DFT results

silver copper oxide Ag3Cu5O4 (Cm) by PET-MAD-S 1.6+D3(BJ) (machine-learned potential) => mean atomic volume 14.1 Å³ per atom
ordered Ge1.5Sn1.5N4 (R-3m) by PBE0@PBE => calculated direct band gap 2.297 eV
CaPbTi2O6 (P4/mmm) by PBE => mean atomic volume 12.1 Å³ per atom
KNi2PBr (I4mm), at 2 GPa by LAK => mean atomic volume 20.0 Å³ per atom
indium gallium aluminum nitride InGa4AlN6 (P3m1), -2% uniaxial deformation along [0001] by PBEsol => mean atomic volume 11.7 Å³ per atom
ordered Mg0.5Zn0.5O (Cm), (100) in-plane biaxial strain of +2%, no out-of-plane cell relaxation by HSE06+D3(BJ)-ATM => calculated direct band gap 3.604 eV [experiment: Mg0.5Zn0.5O (alloy, P63mc): band gap = 4.5 eV (film)]
ordered Ga0.25Al0.75N (Cm) by SCAN => calculated Eg 4.07 eV [experiment: Ga0.25Al0.75N (alloy, wurtzite, P63mc): band gap = 5.25 eV (film, 300 K, deep-UV photoluminescence)]
ordered SnS1.75Se0.25 (R3m), +2.4% uniaxial deformation along [11-20] by HSE06@PBE => calculated Eg 1.58 eV
HLiNb2O6 (R3) by MACE-MPA-0 (machine-learned potential) (remark: without LO-TO splitting) => highest phonon wavenumber at q = 0 (without LO–TO splitting) 1232 1/cm
hafnium tin sulfide HfSnS4 (P-3m1) by PBEsol => harmonic average of the effective mass of holes over crystal directions 0.685 m_e
ordered Na0.5Li0.5MnTe2 (Pm) by LAK => electronic DOS in a window of about ±0.2 eV centered on the Fermi energy 0.269 states/eV per atom, spin polarisation of the electronic states near the Fermi level 97.10 %, largest local magnetic moment (spin contribution) 4.309 Bohr magnetons
Bi2Sb4Se3Te6, sheet, in-plane strain: +4%, biaxial by HSE06 => IP 5.66 eV
silver aluminum gallium oxide Ag6Al5GaO12 (P-31m), lattice fixed to that of Ag6Al5InO12 by r2SCAN => calculated direct band gap 1.894 eV
ordered Mg0.6Cd0.4O (I4/mmm), +1.2% equibiaxial strain in (100) by PET-OMAD-S (machine-learned potential) => mean atomic volume 11.3 Å³ per atom
FeO3P (P4mm), at a pressure of 5 GPa by PBE => mean atomic volume 11.3 Å³ per atom
Ge3SSeTe (P3m1), -2.25% equibiaxial strain in (11-20) by PBE (remark: doubtful: the k-points may have missed a band edge, or a crossing of bands) => calculated Eg 0.26 eV
platinum phosphide PtP2 (C2/c), lattice fixed to that of NiP2 by r2SCAN => ⟨dNN⟩ 2.148 angstrom, ⟨dNN⟩ (Pt site, 4-fold coordination) 2.227 angstrom
ordered W0.5Mo0.5Co3 (P4/mmm) by PET-OMat-S (machine-learned potential) => elastic stiffness c44 159.6 GPa, Poisson's ratio (Voigt–Reuss–Hill average) 0.285, polycrystalline longitudinal sound velocity 6.013 km s⁻¹, S-wave velocity of the polycrystalline material 3.295 km s⁻¹, θD^el 484.2 K
Ga-In-Bi compound Ga2InBi3 (P-3m1) by PBE => calculated Eg 0.00 eV
orthorhombic Ba2O4Si by PET-MAD-S 1.6 (machine-learned potential) => mean atomic volume 16.0 Å³ per atom [experiment: volume = 15.84 Å³/atom (diffraction)]
Au-In compound AuIn (P4/mmm), +3% strain along [001], no Poisson relaxation by PBE => ⟨dNN⟩ 3.068 angstrom, smallest first-neighbour distance of indium 3.068 angstrom, longest In bond length in the first coordination shell 3.083 angstrom
YNi2Al3 (P6/mmm) by PBEsol => mean atomic volume 15.5 Å³ per atom
Sc-Ga compound ScGa (Pm-3m) by RPBE => electronic DOS in a window of about ±0.2 eV centered on the Fermi energy 0.494 states/eV per atom, average band velocity magnitude at EF 4.161 10⁵ m/s, arithmetic mean of the Voigt and Reuss shear moduli 30.10 GPa, Hill-averaged Young's modulus 79.05 GPa, elastic stiffness c11 83.70 GPa, elastic stiffness c12 63.79 GPa
3R-CuO2Sc, +2.4% uniaxial deformation along [0001] by GW (G0W0 from PBE) => calculated direct band gap 3.582 eV [experiment: unstrained CuO2Sc (3-layer polytype, R-3m): optical gap = 3.88 eV (powder, UV-vis absorption spectra)]